Calculated properties

According to HSE06 hybrid DFT, CsIr(SO4)2 (R-3) has a V/N of 15.3 Å3/atom. According to r2SCAN meta-GGA, Li4NiSn4O12 (P21, monoclinic) has a V/N of 10.9 Å3/atom. At the an estimate of Ce³⁺'s light (r²SCAN+U ΔSCF and a learned potential's force constants) level, CaMgW2O8 (P21/c, monoclinic) shows an estimated Ce³⁺ Stokes shift of 0.61 eV and a predicted full width at half maximum of each of the two Ce³⁺ emission sub-bands at 300 K of 319 meV. According to r2SCAN meta-GGA, ScZrC (R-3m, rhombohedral) has a bulk modulus B of 110 GPa. According to r2SCAN meta-GGA, Ba3MgAu5 (P63/mcm, hexagonal) has a calculated E_g of 0.00 eV. At the r²SCAN+rVV10 level, Rb2PtTe2 (Immm, orthorhombic) shows a V/N of 34.5 Å3/atom. According to r2SCAN meta-GGA, the TiNb2Co2NiSi3(101) surface (Pnma, orthorhombic) (spin-paired calculation) has a surface formation energy of 2.67 J m-2. At the r2SCAN meta-GGA level, W2Si (I4/mcm, tetragonal) shows a mass per unit volume of 15.17 g/cm^3, an energy above the lowest-energy combination of other phases of 22 meV atom⁻¹ and a DOS at the Fermi level of 0.54 per eV per atom.